titanium(IV) sulfide [P-3m1, No. 164], in the unit cell of HfS2 / PBE+D3(BJ) / polycrystalline shear modulus in the Voigt-Reuss-Hill approximation 18.62 GPa / VRH-averaged elastic modulus E 38.85 GPa / elastic constant C11 90.77 GPa / elastic constant C12 6.12 GPa / elastic constant C13 -3.48 GPa
δ-molybdenum mononitride [P6_3mc, No. 186], +0.5% [0001] uniaxial strain / PBE / lattice parameter along the a axis 5.730 angstrom / c lattice constant 5.694 angstrom / ρ 9.022 g cm⁻³ / average distance from each atom to its closest neighbor 2.150 angstrom / shortest Mo nearest-neighbour distance 2.135 angstrom / longest Mo–X distance (X = first-shell neighbor) 2.230 angstrom [experimental value: unstrained MoN (hexagonal): density 9.18 g/cm³ (theoretical (full) density); unstrained MoN (hexagonal, N superlattice, P63mc): a = 5.725, c = 5.608 Å]
Nb3TaCN3 [Pmm2, No. 25] / r2SCAN / DOS within ~0.2 eV of EF 0.453 states/eV per atom
zirconium molybdate [P-3m1, No. 164], (0001) in-plane biaxial strain of -1.5% / PBE+D3(BJ) / V/N 16.3 A^3/atom [experimental value: unstrained ZrMo2O8 (C2/c): volume 13.00 Å³/atom (diffraction)]
YAlN2 [P-4m2, No. 115], 67% unlike-species pairs, Pm ordering / PET-OMAD-S (machine-learned potential) / E − E(R3m ordering) -58.67 meV/atom
alpha-gallium(III) nitride, (0001) in-plane biaxial strain of +2% / LDA / electron effective mass 0.16 mₑ [experimental value: unstrained GaN (P63mc): electron mass 0.22 m_e (300 K, experimental literature value)]
CdGe2I6 [P-3m1], +3% biaxial strain in the (0001) plane, other dimensions held / PBE0@PBE / calculated direct band gap 3.446 eV
γ-silicon nitride [Fd-3m, No. 227] / revPBE+D3(BJ) / V/N 8.1 A^3/atom [experimental value: Si3N4 (P63/m): volume 10.39 Å³/atom (200 K, diffraction)]